Ti4Pt (R-3m), on the lattice of V4Pt | DFT-LDA | calculated band-gap energy: 0.00 eV
B3N2As (I-4m2), -3.6% uniaxial strain along [001], other dimensions held | HSE06 hybrid DFT | calculated band-gap energy: 1.82 eV
Sn3Ge2C (I-4m2) | rev-vdW-DF2 | elastic stiffness constant C$_{33}$: 86.71 GPa | elastic stiffness constant C$_{44}$: 38.32 GPa | Hill-averaged Poisson ratio: 0.261 | Vickers hardness predicted by an empirical model: 4.755 GPa | isotropic aggregate V$_{P}$: 4.167 km s⁻¹ | polycrystalline shear wave velocity: 2.371 km s⁻¹
monoclinic Ti$_{10}$PbSi (C2/m) | PET-OMAD-S (machine-learned potential) | formation energy from the elements: -0.18 eV/atom
orthorhombic Ge$_{3}$Si$_{7}$ (Imm2), +1% uniaxial strain along [010], other dimensions held | DFT (PBEsol) (remark: without LO-TO splitting) | highest optical phonon frequency at Γ: 489 1/cm; vs experimental value: Ge3Si7 (alloy, Fd-3m): highest zone-centre phonon = 499 cm⁻¹ (film, Raman)
TiGe2 (I4/mmm), on the lattice of WGe2 | SevenNet-0 (machine-learned potential) | lowest zone-center optical phonon frequency (negative if imaginary): 117.2 1/cm
rhombohedral CdZn$_{3}$Si$_{2}$O$_{8}$ (R$\bar{3}$m) | DFT (PBEsol) | lowest zone-center optical phonon frequency (negative if imaginary): 71.30 1/cm | average electronic part of the relative permittivity: 4.136 | orientation-averaged phonon thermal conductivity at 300 K: 3.900 W/(m·K) | lattice thermal conductivity perpendicular to the c axis at 300 K: 4.062 W/(m·K) | phonon thermal conductivity along the c-axis at 300 K: 3.576 W/(m·K) | κ$_{l}$,avg (300 K, no isotope scattering): 3.936 W/(m·K)
ordered CuAlSe0.5S0.5Te (C2), +3% axial strain along [010] at fixed cross-section | optB88-vdW | strain-induced change in total energy: 4.927 meV per atom | longitudinal stress in uniaxial tension (+) or compression (−): 2.157 GPa